When LiPN2 in I-42d (uniaxially strained by +2% along [100]) is calculated with GW (G₀W₀@PBEsol), the calculated minimum direct energy gap is 6.253 eV. When rock salt scandium phosphide is calculated with r2SCAN, the K0 is 102 GPa. Experimentally, SrO (Fm-3m) at ambient pressure has a highest zone-centre phonon of 227 cm⁻¹ (infrared dielectric response). We ran PET-OMAD-S (machine-learned potential) on rock salt strontia in Fm-3m (3 GPa) (remark: without LO-TO splitting) and found that its highest optical phonon frequency at Γ is 213 cm⁻¹. Experiment gives unstrained TaC (Fm-3m) a plasma energy of 7.9 eV (fit to optical phase data). When B1 tantalum monocarbide (uniaxially strained by +3.6% along [001]) is calculated with PBEsol, the electronic density of states near the Fermi level (within about 0.2 eV) is 0.322 states/eV per atom, the Fermi velocity averaged over the Fermi surface is 9.395 10⁵ m/s, the direction-averaged Drude plasma frequency is 8.138 eV, the ħω_p,ab is 8.223 eV, the c-axis Drude plasma frequency is 7.966 eV and the mean ρ0 × λ over crystal directions is 7.085 10⁻¹⁶ Ω m². We ran PBEsol on Mg2BaSb2 in P-3m1 and found that its lowest zone-centre optic mode frequency (negative when imaginary) is 69.81 cm⁻¹, its average lattice thermal conductivity at 300 K is 6.328 W m-1 K-1, its 300 K lattice thermal conductivity (LTC) transverse to the c axis is 6.502 W m-1 K-1, its c-axis lattice thermal conductivity at 300 K is 5.979 W m-1 K-1 and its lattice thermal conductivity (κxx + κyy + κzz)/3 at 300 K with one isotope per element is 6.447 W m-1 K-1. When Co4ScHfSi4 in Cmmm is calculated with PBEsol, the K0 is 189 GPa. We ran r2SCAN on LuAuSn in P63mc and found that its ΔHf is -0.81 eV per atom. Experimentally, KF (rocksalt, Fm-3m) at ambient pressure has a band gap of 10.7 eV. We ran rSCAN on rock salt potassium fluoride (3 GPa) and found that its calculated VBM–CBM gap is 7.30 eV. We ran PBEsol on CSi3 in P3m1 and found that its electronic density of states near the Fermi level (within about 0.2 eV) is 0.243 states/eV per atom, its Fermi velocity averaged over the Fermi surface is 5.575 10⁵ m/s, its VRH shear modulus G is 54.61 GPa, its VRH Young's modulus is 140.3 GPa, its single-crystal elastic constant C11 is 139.9 GPa and its single-crystal elastic constant C12 is 57.45 GPa. As measured, unstrained Ta (cubic, Im-3m) has a density of 16.6 g/cm³. When body-centered cubic tantalum metal ((001)-plane biaxial strain: +0.75%) is calculated with PBEsol, the density ρ is 16.91 g/cm3, the mean NN distance is 2.848 Å, the smallest first-neighbour distance of tantalum is 2.848 Å, the longest Ta bond length in the first coordination shell is 2.848 Å and the out-of-plane strain ε⊥ for the (001) orientation is -0.894 %. We ran LDA on ZnHgCaTe3 in P3m1 and found that its ΔHf is -0.55 eV per atom. We ran vdW-DF on Bi2La3Sr in Immm (remark: doubtful: it includes the strain energy of another functional's geometry) and found that its mixing energy relative to Sr2Bi and La2Bi in the I4/mmm structure is 93.97 meV per atom.